tetragonal LaAgTe (P4/nmm) was studied in r2SCAN+SOC, where its computed energy gap equals 0.00 eV. Within r2SCAN+SOC, hexagonal SrPdCd (P$\bar{6}$m2) is found to have a computed energy gap of 0.00 eV. tetragonal Ba$_4$Sn$_3$O$_{10}$ (I4/mmm) was studied in DD-r2SCANH+SOC, where its computed energy gap equals 4.23 eV. In the lab, unstrained WS2 (2H, P63/mmc) shows a band gap of 1.3 eV (indirect). Within HSE, WS2 (P63/mmc) (on the lattice of WSe2) is found to have a computed energy gap of 0.98 eV. Within HSE, monoclinic Sc$_2$Ag$_2$AlIn (Pm) is found to have a computed energy gap of 0.00 eV. Within HSE, Mo2Ru4CuAl (R-3m) is found to have a computed energy gap of 0.00 eV. Within GGA-PBEsol, BaCaS2 (P63/mmc) is found to have a computed energy gap of 1.89 eV. cubic ZrIn$_6$ (Fm$\bar{3}$m) was studied in HSE, where its computed energy gap equals 0.00 eV. Within WC, orthorhombic LuInOS (Cmme) is found to have a computed energy gap of 0.00 eV. As measured, ScVO4 (I41/amd) has an optical gap of 3.49 eV (77 K, lowest band of the luminescence excitation spectrum). Within HSE, orthorhombic scandium vanadate (Cmcm) is found to have a computed energy gap of 4.56 eV. Within HSE06+D3(BJ), trigonal Zr$_2$S$_2$SeTe (P3m1) (+1% isotropic strain within the (0001) plane) is found to have a computed energy gap of 0.00 eV. Within HSE, tetragonal TaAsO$_5$ (P4/nmm) (-3.6% [110] uniaxial strain) is found to have a computed energy gap of 5.74 eV. orthorhombic GaAl$_2$BP$_4$ (Pmm2) (at 3 GPa) was studied in HSE, where its computed energy gap equals 1.60 eV. cubic TiRhCuSn (F$\bar{4}$3m) was studied in HSE, where its computed energy gap equals 0.30 eV. Within HSE, tetragonal CuHg$_2$AlSe$_4$ (I$\bar{4}$2m) is found to have a computed energy gap of 0.91 eV. monoclinic La$_2$Al$_2$SeS$_3$ (Cm) was studied in HSE, where its computed energy gap equals 0.70 eV.